First-principles data

DFT (PBEsol) gives Cr2N in P-31m an atomic volume of 9.3 Å³/atom. As measured, it has a volume of 9.97 Å³/atom (diffraction).
HSE06+D3 gives L21 AlNi2Ta an atomic volume of 12.5 Å³/atom.
revTPSS predicts that diopside (CaMgO6Si2) in C2/c has an atomic volume of 11.1 Å³/atom. Measurements on it find a volume of 10.98 Å³/atom (diffraction).
PBE0 predicts that wurtzite GaN has an atomic volume of 11.4 Å³/atom. Experiment gives GaN (P63mc) a volume of 11.52 Å³/atom (diffraction).
DFT (LDA) gives CaCl2-type CaBr2 in Pnnm an atomic volume of 30.0 Å³/atom. When it is measured, the volume is 32.74 Å³/atom (diffraction).
RPBE gives C14 Mn2Nb an atomic volume of 13.6 Å³/atom.
optB88-vdW predicts that O4Pb3 in P42/mbc has an atomic volume of 19.2 Å³/atom. Measurements on O4Pb3 (P42/mbc) find a volume of 18.20 Å³/atom (293 K, diffraction).
PET-OMATPES (a learned potential that was trained on r²SCAN), at its own relaxed structure and not DFT's predicts that La3Si2 in P4/mbm has an atomic volume of 28.1 Å³/atom.